Crystal, Symmetry, System, Functional, Remark, Result, experiment
CsAlO2, No. 141, -, r2SCAN, -, average volume per atom 17 A^3/atom, CsAlO2 (Fd-3m): volume 16.60 Å³/atom (diffraction)
B2 LaTl, -, -, PET-OMat-S (machine-learned potential), -, average volume per atom 32 A^3/atom, volume 30.49 Å³/atom (diffraction)
RbCdP, No. 187, -, WC, -, E_form -0.3 eV per atom, -
CaMg2Cu4, No. 139, -, r2SCAN, -, average DOS within approximately ±0.2 eV of the Fermi level 0.325 states/eV per atom, -
NaAuS2, No. 12, -, PET-OMAD-S (machine-learned potential), -, G_H 11.10 GPa; Hill-averaged Young's modulus 29.84 GPa; isotropic Poisson ratio (VRH) 0.344; polycrystalline longitudinal sound velocity 2.968 km s⁻¹; isotropic aggregate V_S 1.446 km s⁻¹; Debye temperature from elastic constants 172.1 K, -
L10 TiGa, P4/mmm, -, r2SCAN, -, average DOS within approximately ±0.2 eV of the Fermi level 0.622 states/eV per atom; avg. Fermi velocity v_F 4.674 10⁵ m/s, -
AuCl, No. 141, -, HSE06@PBE, -, calculated E_g (direct) 2.355 eV, -
Rb2Cs2ThO4, C2/m, -, r2SCAN, -, m_e* 0.56 m_e, -
Ba4MgS5, No. 166, -, mBEEF, -, hole effective mass (harmonic mean over directions) 1.061 m_e, -
PbMg4SeTe4, No. 139, pressurized to 4 GPa, PBEsol, -, calculated E_g (direct) 0.811 eV, -
Pb2SiGe5, No. 8, -, HSE06, -, calculated bandgap 0.0 eV, -
CrCu3, No. 225, -, r2SCAN, not the ground state, min. optical phonon freq. at Γ (imag. as negative) 162.0 1/cm, -
TaNb2Mo5, No. 139, (001) in-plane biaxial strain of -1.5%, PET-OMat-S (machine-learned potential), without LO-TO splitting, highest phonon wavenumber at q = 0 (without LO–TO splitting) 255 1/cm, -
Sr2InO3Cl, No. 129, -, r2SCAN, -, hole effective mass (harmonic mean over directions) 0.850 m_e, -
K2TiBr4Cl2, No. 139, -, HSE12s, -, calculated E_g (direct) 2.790 eV, -
BaSr, P63/mmc, -, PBEsol, -, c-axis resistivity–mean free path product 28.65 10⁻¹⁶ Ω m², -
Ag2Al2Se3S, No. 5, -, PBEsol, doubtful: two programs disagree under PBEsol, bulk modulus 57 GPa, -
BAl6N6As, No. 160, -, PET-OMAD-S (machine-learned potential), -, average volume per atom 11 A^3/atom, -
ScRhCu2, P4/mmm, -, r2SCAN+rVV10, -, average volume per atom 14 A^3/atom, -
wurtzite ZnO, No. 186, +0.5% uniaxial deformation along [1-100], r2SCAN, -, average volume per atom 12 A^3/atom, "unstrained ZnO (P63mc): volume 11.90 Å³/atom (293 K, diffraction)"
CsNaPH, No. 156, pressurized to 2 GPa, r2SCAN+D4, -, ε(0) 8, -
LaSb2O4I, No. 123, -, PBEsol, -, hole effective mass (harmonic mean over directions) 0.777 m_e; G_H 39.01 GPa; Hill-averaged Young's modulus 99.03 GPa; elastic constant C11 163.0 GPa; elastic constant C12 74.04 GPa, -
MgCdC2N4, No. 166, (1+1) SL, PET-OMat-S (machine-learned potential), -, G_H 30.28 GPa; Hill-averaged Young's modulus 81.93 GPa; elastic constant C11 121.8 GPa; elastic constant C12 52.10 GPa; elastic constant C13 67.49 GPa; elastic constant C33 286.2 GPa, -
Mg2NiAg3, No. 166, lattice parameters set to Mg2NiCu3 values, PBEsol, without LO-TO splitting, highest phonon wavenumber at q = 0 (without LO–TO splitting) 466 1/cm, -
Au3InSb, P-6m2, -, r2SCAN, -, average DOS within approximately ±0.2 eV of the Fermi level 0.487 states/eV per atom, -
Zr3Zn2In, No. 123, -, HSE06, -, elastic constant C33 138.6 GPa; elastic constant C44 74.50 GPa; isotropic Poisson ratio (VRH) 0.318; polycrystalline longitudinal sound velocity 4.655 km s⁻¹; isotropic aggregate V_S 2.407 km s⁻¹; Debye temperature from elastic constants 297.5 K, -
HfTi4Mn, C2/m, -3.6% biaxial strain in the (001) plane, MACE-MPA-0 (machine-learned potential), -, strain energy 29.02 meV/atom; mean biaxial stress (tension positive) -7.373 GPa, -
Sc2TiMgN, P4/mmm, -, PBEsol+DMFT, -, largest screened d-shell local moment in the paramagnetic phase 0.260 μ_B; maximum equal-time d-shell moment 1.645 μ_B; quasi-particle mass in units of the bare band mass 1.157, -
Cs2TlInF6, Fm-3m, -, PBEsol, -, min. optical phonon freq. at Γ (imag. as negative) -56.09 1/cm, -
SiO2, No. 9, (010) in-plane biaxial strain of +1.6%, mBEEF, -, average volume per atom 16 A^3/atom, unstrained SiO2 (Cc): volume 14.74 Å³/atom (diffraction)
ZrSn2S2Se4, No. 156, -2.4% uniaxial deformation along [0001], MACE-MPA-0+D3(BJ) (machine-learned potential), -, min. optical phonon freq. at Γ (imag. as negative) 20.31 1/cm, -
HfIr2Cu, No. 123, -, LDA, without LO-TO splitting, highest phonon wavenumber at q = 0 (without LO–TO splitting) 210 1/cm, -